[PBEsol+SOC] Ir3Rh2 in I4/mmm: computed bandgap energy = 0.00 eV
[evGW0@PBEsol] SrAsP2 in P-1, on the lattice of BaAsP2: computed bandgap energy = 1.24 eV
[hybrid DFT (HSE06)] SrTiN2O8 in C2/c, -2.4% biaxial strain in the (100) plane: computed bandgap energy = 3.81 eV
[hybrid DFT (HSE06)] Zr2Te in Cmcm, (010) biaxial strain, ε = -1.5%: computed bandgap energy = 0.00 eV
[HSE06+D3(BJ)] C32H22Br2O2 in P-1, at a pressure of 2 GPa: computed bandgap energy = 3.65 eV
[DFT (PBEsol)] NbO in Pm-3m, +1.5% uniaxial deformation along [111], cell otherwise fixed: computed bandgap energy = 0.00 eV; vs measured: unstrained NbO (Pm-3m): band gap = 0 eV (a metal, no gap)
[hybrid DFT (HSE06)] Cr2Ge4SeTe5 in C2/m: computed bandgap energy = 0.00 eV
[r2SCAN+D3(BJ)] HfZrPtS6 in P3m1, on the lattice of HfTiPtS6: computed bandgap energy = 0.67 eV
[DFT (PBEsol)] CuPt5P in P4/mmm, (001) biaxial strain, ε = -1.5%: computed bandgap energy = 0.00 eV
[hybrid DFT (HSE06)] Cu2MnSbS4 in Fmm2, spins 120° spiral: computed bandgap energy = 0.00 eV
[hybrid DFT (HSE06)] MgGeO3 ilmenite: computed bandgap energy = 6.02 eV; vs measured: MgGeO3 (Pbca): optical gap = 5.68 eV (polycrystal, 295 K, diffuse reflectance)
[evGW0@PBEsol] WSrO4 in I41/amd: computed bandgap energy = 7.44 eV
[DFT (PBEsol)] Mo2O3 in R-3c, uniaxial [11-20] strain of +2%: computed bandgap energy = 0.00 eV
[hybrid DFT (HSE06)] wurtzite CdSe, +6.75% shear deformation between [11-20] and [0001]: computed bandgap energy = 1.41 eV; vs measured: unstrained CdSe (hexagonal, P63mc): band gap = 1.75 eV
[DFT (PBEsol)] BaRu2SbP in I4mm, on the lattice of BaRu2AsP: computed bandgap energy = 0.00 eV
[AM05] In4Cu2Co in R-3m: computed bandgap energy = 0.00 eV